According to G0W0 from r²SCAN, plus r²SCAN's shift by spin-orbit coupling, platinum diselenide (PtSe2) (space group #164) (single point on the r2SCAN geometry) has a calculated smallest direct gap of 1.26 eV.
At the B3LYP level, EuF3 (space group Pnma) shows an average volume per atom of 13 Å3/atom. As measured, it has a volume of 12.74 Å³/atom (diffraction).
At the optB86b-vdW level, tin selenohypodiphosphate (Sn2P2Se6) (space group #14) shows an average volume per atom of 25 Å3/atom. Experiment gives it a volume of 25.23 Å³/atom (diffraction).
According to r²SCAN, corrected for spin-orbit coupling, Sn2Ta2O7 (space group Fd-3m) has a formation energy per atom of -2.4 eV atom⁻¹.
At the r²SCAN with independent particles and HSE06's gap, at 589 nm level, lithium fluoride (LiF) (space group #225) (single point on the r2SCAN geometry) shows a refr. index of 1.39 and a refractive index anisotropy (Δn) of 0.000. Experimentally, LiF (Fm-3m) has a refractive index of 1.392 (single crystal, visible).
At the BEEF-vdW level, α-NiS (space group P63/mmc) shows a spin moment of nickel of 0.80 μB. In the lab, NiS (P63/mmc) shows an ordered moment of 1.66 μB (for Ni, 4.2 K, neutron powder diffraction).
According to GGA-PBE, orthorhombic silicon phosphide (remark: it relaxed far from the starting structure) has a calculated smallest direct gap of 1.80 eV. When it is measured, the band gap is 1.71 eV.
According to optB86b-vdW, 1T-vanadium diselenide has a magnetic moment per atom of 0.2 Bohr magnetons per atom.
At the r²SCAN level, Nd10OSe14 (space group #142) shows a formation energy per atom of -2.3 eV atom⁻¹.
According to HSE06+D3, Pb4(BO3)2(SO4) (space group P21/c) has a calculated smallest direct gap of 4.40 eV. Measurements on it find a band gap of 4.03 eV (monoclinic).
At the G0W0 from r²SCAN, plus r²SCAN's shift by spin-orbit coupling level, Cs2In2O16Te6 (space group #2) (single point on the r2SCAN geometry) shows a calculated bandgap energy of 5.2 eV.
At the revPBE+D3 level, LaNiO2 (space group #123) shows a lattice parameter a of 3.941 angstrom and a unit-cell parameter c of 3.334 angstrom. Experiment gives it a = 3.958, c = 3.363 Å (infinite-layer tetragonal, 300 K, powder XRD).